{"formula": "ZnSiCS", "sg": "R3m", "case": "sheet, 3 layers", "xc": "PBE+D3(BJ)", "remark": "doubtful", "work function Φ [eV]": 3.79}
{"formula": "galena (lead sulphide)", "experimental value": "volume 26.15 Å³/atom (diffraction)", "xc": "DFT-PBE", "atomic volume [Å^3/atom]": 27.1}
{"formula": "MnP-type palladium monosilicide(001)", "case": "6.1 Å film", "xc": "DFT-PBEsol", "specific surface energy [J/m^2]": 1.79}
{"formula": "Ge₂SeTe", "sg": "Pmc2₁, orthorhombic", "case": "sheet, 2 layers", "xc": "HSE06@PBE", "remark": "doubtful: the cells may differ in a second way, such as a distortion that only some of them made, so their differences needn't come from the stated change", "computed lowest direct bandgap [eV]": 0.877}
{"formula": "Li₂PbGeS₄(100)", "sg": "I-42m, tetragonal", "case": "16.2 Å film", "xc": "DFT-r2SCAN", "nearest-neighbor distance averaged over all atoms [Å]": 2.372, "geometric slab thickness excluding atomic radii [Å]": 15.81, "smallest interatomic separation [Å]": 2.189}
{"formula": "WMoO4", "sg": "Cm", "case": "sheet, 2 layers", "xc": "DFT (LDA)", "IP [eV]": 6.72}
{"formula": "ZrNF", "sg": "F-43m", "case": "(110) surface, 9.1 Å film", "xc": "r2SCAN+rVV10", "electron affinity [eV]": 1.78}
{"formula": "cubic perovskite ScRh₃B", "case": "Sc_Rh[0] defect, 40-atom cell", "xc": "DFT-PBE", "density of states N(E) averaged over approximately EF ± 0.4 eV [states/eV per atom]": 0.408}
{"formula": "rhombohedral boron nitride", "case": "sheet, 3 layers", "xc": "DFT (LDA)", "cleavage energy [J/m^2]": 0.16}
{"formula": "TiNbRu4Al2", "sg": "R-3m", "case": "Sn substituting for Al, 1 in 8", "xc": "DFT-PBEsol", "remark": "doubtful", "density of states N(E) averaged over approximately EF ± 0.4 eV [states/eV per atom]": 0.377}
{"formula": "LiAg2Cd", "sg": "Fm-3m", "case": "(110) surface, 9.1 Å film", "xc": "DFT-r2SCAN", "remark": "doubtful: it includes the strain energy of another functional's geometry", "specific surface energy [J/m^2]": 0.80}
{"formula": "alpha-strontium disilicide", "case": "La_Sr defect, 1 in 16", "xc": "DFT-PBEsol", "computed energy gap between occupied and unoccupied states [eV]": 0.000}
{"formula": "LaCu₂", "sg": "P6/mmm, hexagonal", "experimental value": "a = 4.346, c = 3.807 Å (AlB2 type, X-ray powder diffraction)", "xc": "DFT-PBEsol", "a-axis lattice constant [Å]": 4.287, "c lattice constant [Å]": 3.749, "theoretical density [g cm⁻³]": 7.401, "nearest-neighbor distance averaged over all atoms [Å]": 2.685, "smallest interatomic separation [Å]": 2.475}
{"formula": "TaNbN₂", "sg": "P-6m2, hexagonal", "case": "V_Ta[0] defect, 36-atom cell", "xc": "DFT (LDA)", "average outward relaxation of the first-neighbor shell around the defect [Å]": 0.111, "largest displacement of a host atom [Å]": 0.153}
{"formula": "Hf6CN5", "sg": "P2/m", "xc": "DFT-PBEsol", "density of states N(E) averaged over approximately EF ± 0.4 eV [states/eV per atom]": 0.274}
{"formula": "Hf₄TaVNb₂N₈", "sg": "Fmm2, orthorhombic", "xc": "DFT-PBEsol", "mean nearest-neighbour (NN) distance of vanadium for a coordination number of 6 [Å]": 2.164}